| formula | space group | system | theory | remark | cell volume per atom [Å3/atom] | experiment |
|---|---|---|---|---|---|---|
| Pb4At5I3 | Cm | - | BEEF-vdW | - | 50 | - |
| MgMoSe<sub>4</sub> | No. 15 | - | SCAN+rVV10 | - | 25 | - |
| Mg<sub>2</sub>In<sub>2</sub>Se<sub>3</sub>Te<sub>2</sub> | No. 164 | - | LDA | - | 27 | - |
| ordered Al<sub>0.5</sub>In<sub>0.5</sub>N | No. 31 | - | PBEsol | - | 13 | - |
| orthorhombic OsB2 | Pmmn | +1% biaxial strain in the (001) plane | PBEsol | - | 9 | unstrained OsB2 (Pmmn): volume 9.18 Å³/atom (diffraction) |
| MoRu3Si2 | P4/mmm | - | r2SCAN | - | 13 | - |
| ordered Hf<sub>0.5</sub>Ti<sub>0.5</sub>O<sub>2</sub> | No. 119 | - | r2SCAN | - | 13 | - |
| Co<sub>3</sub>PtNi<sub>2</sub> | No. 156 | - | r2SCAN | - | 12 | - |
| LaLu3Ag4O4 | I4mm | - | PBEsol | - | 18 | - |
| TiTa<sub>4</sub> | No. 166 | biaxially strained by -1.2% in the (0001) plane | PET-OMAD-S (machine-learned potential) | - | 17 | - |
| BaCd<sub>2</sub> | No. 191 | - | PET-OMat-S (machine-learned potential) | doubtful: it relaxed to a cell whose proportions differ from the given one's by over 8% | 35 | - |
| SiGeN2 | Pmn21 | - | PBEsol | - | 14 | - |
| Ba<sub>3</sub>SrNb<sub>2</sub>O<sub>9</sub> | No. 164 | biaxially strained by -4.5% in the (10-10) plane | r2SCAN+D3(BJ)+SOC | - | 15 | unstrained Ba3SrNb2O9 (P63/mmc): volume 16.33 Å³/atom (diffraction) |
| Ca<sub>2</sub>AuGa | No. 225 | - | r2SCAN | - | 24 | - |
| ScBr<sub>2</sub>Cl | No. 1 | - | LDA | - | 27 | - |
| NaY<sub>2</sub>AgSe<sub>4</sub> | No. 10 | -3% strain applied along the [010] axis | HSE06 | - | 25 | - |
| Rb<sub>2</sub>CsKAg<sub>4</sub>Te<sub>4</sub> | No. 12 | - | PBEsol+D3 | - | 33 | - |
| CdHg<sub>3</sub>TeSe<sub>3</sub> | No. 8 | - | r2SCAN | - | 31 | - |
| VIr<sub>2</sub>Rh | No. 123 | - | HSE06 | - | 13 | - |
| AlB<sub>2</sub>As<sub>3</sub> | No. 119 | at 5 gigapascals | PBEsol | - | 16 | - |
| InAl2P2Sb | I-4m2 | at 4 GPa | PBEsol | - | 24 | - |
| stishovite (SiO2) | P42/mnm | -2% uniaxial strain along [100] | r2SCAN | - | 8 | unstrained SiO2 (P42/mnm): volume 7.77 Å³/atom (diffraction) |
| CuCdZn<sub>5</sub>Se<sub>7</sub> | No. 160 | - | r2SCAN | - | 23 | - |
| CsY<sub>2</sub>TlSe<sub>4</sub> | No. 187 | -0.5% strain applied along the [0001] axis | PET-MAD-S 1.6 (machine-learned potential) | - | 31 | - |
| Sr<sub>2</sub>Hf<sub>3</sub>O<sub>8</sub> | No. 12 | - | HSE06 | - | 15 | - |
| Rb<sub>2</sub>K<sub>3</sub>LiO<sub>2</sub>Te | No. 25 | - | SCAN+rVV10 | - | 30 | - |
| WPtCd | No. 129 | biaxially strained by +1.5% in the (001) plane | MACE-MPA-0 (machine-learned potential) | - | 17 | - |
| Rh<sub>2</sub>Co<sub>3</sub>Ni | No. 12 | +2% strain applied along the [001] axis | HSE12s | doubtful: the cell isn't fully relaxed | 13 | - |
| Ge<sub>5</sub>Si | No. 119 | biaxially strained by +1.6% in the (001) plane | PET-MAD-S 1.6 (machine-learned potential) | - | 23 | - |
| ordered GeS<sub>0.8</sub>Se<sub>0.2</sub> | No. 139 | - | PBEsol | - | 20 | - |
| ordered AlSb<sub>0.4</sub>As<sub>0.6</sub> | No. 8 | - | PBEsol | - | 25 | - |
| TaIrCoAl | No. 160 | biaxially strained by -1% in the (110) plane | PBEsol | - | 14 | - |